SnS2 [Ibam] by rVV10 (remark: without LO-TO splitting) -> highest zone-center phonon 368 cm-1 [experiment: SnS2 (P-3m1): highest zone-centre phonon 339 cm⁻¹ (single crystal, room-temperature far-infrared reflectivity)]
tetragonal AuInO2 [#99] by DFT (PBE) -> density of states within about 0.2 eV of the Fermi level 0.474 states/eV per atom, mean Fermi velocity 5.135 10⁵ m/s